Computed values

Experimentally, Ga0.5In0.5Sb (alloy, F-43m) has a band gap of 0.43 eV and a band gap of 0.34 eV. Calculations on chalcopyrite GaInSb2 with GW (G0W0 from HSE06) yield a calculated least direct gap of 0.63 eV, a quasiparticle weight at valence top of 0.76, a quasiparticle weight at conduction bottom of 0.77, a calculated band gap with spin-orbit coupling of 0.41 eV and a calculated least direct gap with spin-orbit coupling of 0.41 eV. With DFT-HSE06, we obtain for half-Heusler BiPdSc in F-43m, cubic a calculated least direct gap of 0.58 eV, a calculated band gap with spin-orbit coupling of 0.23 eV and a calculated least direct gap with spin-orbit coupling of 0.53 eV. As measured, LuFeO3 (P63cm) has an optical gap of 2.0 eV (give or take 0.1, taking the gap as direct, at an unstated temperature, by optical absorption, on a film). With DFT-HSE06, we obtain for LuFeO3 in P63cm a calculated least direct gap of 3.05 eV. With DFT-HSE06, we obtain for V4Ga2O9 in C2/c, monoclinic a calculated least direct gap of 2.42 eV.